When orthorhombic SrRh2O4 (Pmmn) is calculated with DFT-r2SCAN, the volume is 13.4 A^3/atom.
When wolframite-type ScNbO4 is calculated with DFT-HSE06, the volume is 11.6 A^3/atom.
When tetragonal MgMnGe (P4/nmm) is calculated with DFT-r2SCAN, the volume is 17.5 A^3/atom. When it is measured, the volume is 17.21 Å³/atom (diffraction).
We ran r2SCAN+rVV10 on monoclinic BiIn2AsS6 (Cm) and found that its volume is 23.1 A^3/atom.